La3OsO7 (Cmcm): theory against experiment

Néel temperature: calculated: r2SCAN 46 K | experiment: 45 K (by magnetisation, on a polycrystal)